At the GGA-PBEsol level, zinc-blende CGe (biaxially strained by +1% in the (001) plane) shows a strain energy per atom of 2.540 meV/atom and an average in-plane stress (tensile positive) of 3.485 GPa.
At the GGA-PBEsol level, Se₄TiZr (space group P-4m2) (pressure: 1 GPa) (remark: doubtful) shows a density of electronic states g(E) within roughly 0.2 eV on either side of the Fermi level of 0.135 states/eV per atom.
According to GGA-PBEsol, cubic Laves phase YCo2 (space group Fd-3m) has a ΔEf of -0.19 eV atom⁻¹.
At the GGA-PBEsol level, AlC₂Ti₃ (space group P6₃/mmc) (+1% (0001) biaxial strain, out-of-plane dimension fixed) shows a calculated band gap of 0.00 eV. In experiments on unstrained AlC2Ti3 (MAX phase, P63/mmc), the band gap is 0 eV (a metal, no gap).
At the PBEsol+D3 level, MgO₃Si (space group R32) (+2.4% [1-100] uniaxial strain) (remark: doubtful) shows an orientationally averaged effective hole mass (harmonic average) of 2.529 m_0.
According to DFT-LDA, Zr2CN (space group Pm) has a calculated band gap of 0.00 eV.
At the PET-OMat-S (machine-learned potential) level, Al3AsSb2 (space group Cm) shows a ΔEf of -0.24 eV atom⁻¹.
According to GGA-PBE, a 2D sheet of GaInSSe (-0.5% equibiaxial in-plane strain) has a me* of 0.21 m_0.
At the SevenNet-l3i5 (machine-learned potential) level, alpha-Co (biaxially strained by -4.5% in the (0001) plane) shows an atomic volume of 10.0 A^3/atom. Experiment gives unstrained Co (P63/mmc) a volume of 11.08 Å³/atom (diffraction).
At the MACE-MPA-0 (machine-learned potential) level, rhombohedral GeSe shows a B0 of 30 GPa. Experiment gives GeSe (Pnma) a bulk modulus of 37.9 GPa.
According to MACE-MPA-0 (machine-learned potential), O₃SnSr (space group Imma) (pressure: 7.5 GPa) has an atomic volume of 13.1 A^3/atom. When O3SnSr (Pnma) at ambient pressure is measured, the volume is 13.07 Å³/atom (diffraction).
According to PET-OMat-S+D3(BJ) (machine-learned potential), trigonal Te (space group P3121) (remark: without LO-TO splitting) has a highest optical phonon frequency at Γ of 134 cm-1. In experiments on it, the highest zone-centre phonon is 140 cm⁻¹ (trigonal, 300 K, Raman scattering).
At the MACE-MPA-0 (machine-learned potential) level, CdHg₂Mg₂Te₅ (space group I-4m2) shows an atomic volume of 36.1 A^3/atom.
According to WC, HfSe₈TiZr₂ (space group P-42m) has an atomic volume of 22.8 A^3/atom.
According to HSE06@PBE, Br₄MoN₂Si (space group Amm2) has a calculated band gap of 2.79 eV.
At the DFT-LDA level, AuCu3Sn4 (space group P2/m) (-1.5% uniaxial strain along [100]) (remark: doubtful: the k-mesh, or the interpolation on it, may be too coarse) shows a density of electronic states g(E) within roughly 0.2 eV on either side of the Fermi level of 0.314 states/eV per atom.
At the PET-OMat-S (machine-learned potential) level, TlIn2P3 (space group I-4m2) shows a B0 of 54 GPa.
At the HSE level, Al₂Cu₂Se₃Te (space group C2) (+1.6% [100] uniaxial strain) shows a calculated lowest direct bandgap of 1.935 eV.
According to DFT-LDA, Al₂MgS₂Se₂ (space group R-3m) has an atomic volume of 21.8 A^3/atom.
According to mBJ, Pb3ZrTi2O9 (space group Cmmm) has a calculated lowest direct bandgap of 2.833 eV.
According to GGA-PBE, Co₂Ni₂PdPt₃ (space group Pmm2) has a longest Pd–neighbour distance in the first coordination sphere of 2.766 Å.
According to rev-vdW-DF2, HfN₄Zr₃ (space group C2/m) (+1.6% [010] uniaxial strain) has a density of electronic states g(E) within roughly 0.2 eV on either side of the Fermi level of 0.315 states/eV per atom.
According to DFT-LDA, HfN₄Nb₂Ta (space group P2/m) has an atomic volume of 10.5 A^3/atom.
According to GGA-PBE, InO₆Sc₃ (space group R-3) has a crystallographic density Dx of 4.691 g/cm3, an average nearest-neighbor distance ⟨dNN⟩ of 2.082 Å, a unit-cell parameter a of 5.408 Å, a lattice parameter c of 28.98 Å and a ⟨dNN⟩ (Sc site, 6-fold coordination) of 2.146 Å.